Ca4AsSbO (I4mm, No. 107), (100) plane strained biaxially by -0.8%
functional: GW (G0W0@PBE)
computed smallest valence-to-conduction band gap at the same k-point: 2.419 eV

CsKOsO4 (I-4), on the lattice of CsRbOsO4
functional: r2SCAN
computed smallest valence-to-conduction band gap at the same k-point: 1.740 eV

BaSbO3 (C2/m, No. 12), constrained to the BaBiO3 lattice
functional: r2SCAN
computed smallest valence-to-conduction band gap at the same k-point: 2.086 eV
measured: unstrained BaSbO3 (breathing-distorted cubic perovskite, Fm-3m): smallest direct gap 2.54 eV (powder, 300 K, diffuse reflectance spectroscopy)

MgCd2Se3 (P63mc, No. 186)
functional: rSCAN
computed smallest valence-to-conduction band gap at the same k-point: 1.544 eV

CdPbGeO4 (Pmc21, No. 26), +1.6% biaxial strain parallel to (100), zero out-of-plane strain
functional: HSE06
remark: doubtful
computed smallest valence-to-conduction band gap at the same k-point: 0.259 eV

RbSnAs (R3m)
functional: HSE06
computed smallest valence-to-conduction band gap at the same k-point: 0.875 eV
hole eff. mass (directional harmonic avg.): 0.299 m_e

Ag2HgGeS4 (I-42m, No. 121), (001) plane strained biaxially by -3%
functional: DSH
computed smallest valence-to-conduction band gap at the same k-point: 1.730 eV

Al4AsP3 (P3m1)
functional: GW (G0W0@PBEsol)
computed smallest valence-to-conduction band gap at the same k-point: 2.826 eV

Ag2ZnSiTe4 (I-42m)
functional: LDA+U
remark: doubtful: the gap is so narrow that the bands may be crossed or inverted
computed smallest valence-to-conduction band gap at the same k-point: 0.030 eV

Cs2WO2S2 (C2/c, No. 15), -2.25% biaxial strain parallel to (001), zero out-of-plane strain
functional: r²SCAN-L
computed smallest valence-to-conduction band gap at the same k-point: 3.034 eV

Mg2Si (Fm-3m, No. 225), -1.2% axial strain in the [001] direction
functional: r²SCANh
computed smallest valence-to-conduction band gap at the same k-point: 2.921 eV
strain energy E_s: 1.224 meV/atom
axial stress under uniaxial loading (tensile positive): -1.515 GPa
measured: unstrained Mg2Si (fluorite, Fm-3m): smallest direct gap 2.1 eV (Γ15 to Γ1 transition, from optical spectra)

trigonal Se, (0001) plane strained biaxially by -2%
functional: r²SCAN+D3(BJ)
remark: doubtful: two programs disagree under rev-vdW-DF2
computed smallest valence-to-conduction band gap at the same k-point: 1.084 eV
measured: unstrained Se (P3221): smallest direct gap 1.95 eV (at an unstated temperature)

HfPb2GeO8 (Pmmm, No. 47), constrained to the HfSn2GeO8 lattice
functional: CAM-B3LYP
computed smallest valence-to-conduction band gap at the same k-point: 5.329 eV

ScGaF6 (Fm-3m, No. 225)
functional: DD-r²SCANH
computed smallest valence-to-conduction band gap at the same k-point: 13.08 eV

CdZnS2 (R3m, No. 160), under +1.5% shear between [0001] and [11-20]
functional: HSE06
computed smallest valence-to-conduction band gap at the same k-point: 2.379 eV
strain energy E_s: 0.324 meV/atom
shear stress component: 0.306 GPa

Rb2KAu3As2 (R-3m, No. 166), at p = 2 GPa
functional: HSE06
computed smallest valence-to-conduction band gap at the same k-point: 1.802 eV

K2Cu2SeTe (P-6m2, No. 187)
functional: HSE06
computed smallest valence-to-conduction band gap at the same k-point: 0.833 eV

alpha-SrAl2O4
functional: DSH
computed smallest valence-to-conduction band gap at the same k-point: 8.272 eV
measured: band gap 6.5 eV

SrBr3 (P-1)
functional: r²SCAN+SOC
computed smallest valence-to-conduction band gap at the same k-point: 2.076 eV

KNbO3 (Amm2), +1.2% biaxial strain in the (001) plane
functional: WC
computed smallest valence-to-conduction band gap at the same k-point: 2.554 eV

Ga2AlB3N2P4 (Cm), +1.5% biaxial strain in the (001) plane
functional: PBEsol
remark: doubtful: the gap is so narrow that the bands may be crossed or inverted
computed smallest valence-to-conduction band gap at the same k-point: 0.130 eV

InI (Cmcm, No. 63)
functional: AM05
computed smallest valence-to-conduction band gap at the same k-point: 1.127 eV

In6GaAlP8 (R3m, No. 160)
functional: r²SCAN+rVV10
computed smallest valence-to-conduction band gap at the same k-point: 1.003 eV

zinc-blende AlAs, (111) plane strained biaxially by -2%
functional: DSH
computed smallest valence-to-conduction band gap at the same k-point: 3.196 eV
measured: unstrained AlAs (zincblende, F-43m): smallest direct gap 3.02 eV (300 K, earlier measurement quoted from literature)